{"compound": "MgAg2Sn", "space_group": "P4/mmm", "method": "PBEsol", "enthalpy of formation [eV/atom]": -0.15}
{"compound": "C26H18Se2", "space_group": "P-1", "system": "under 2 GPa", "method": "r2SCAN", "remark": "doubtful", "CBM effective mass [m₀]": 5.55}
{"compound": "CoPd2PtTe6", "space_group": "R-3", "method": "MGGAC", "D(E) averaged from about 0.2 eV below to about 0.2 eV above EF [states/eV per atom]": 0.440}
{"compound": "PbPr2Sc2O7", "space_group": "I4/mmm", "method": "MACE-MPA-0 (machine-learned potential)", "enthalpy of formation [eV/atom]": -3.12}
{"compound": "Mg3PbH2", "space_group": "Cmcm", "method": "r2SCAN", "Debye temperature from elastic wave velocities [K]": 301.6}
{"compound": "VAu2", "space_group": "Cmcm", "system": "under uniaxial strain of -1.5% in the [100] direction", "method": "PBEsol", "atomic volume [Å³/atom]": 16.0, "expt.": "unstrained VAu2 (Cmcm): volume 15.93 Å³/atom (diffraction)"}
{"compound": "Li3NbO4", "space_group": "C2/m", "method": "QSGW", "calculated band gap [eV]": 5.33}
{"compound": "Fe2Co9Pd", "space_group": "P3m1", "system": "under uniaxial strain of +2% in the [0001] direction", "method": "MS-PBEl", "magnetic moment [Bohr magnetons per atom]": 1.74}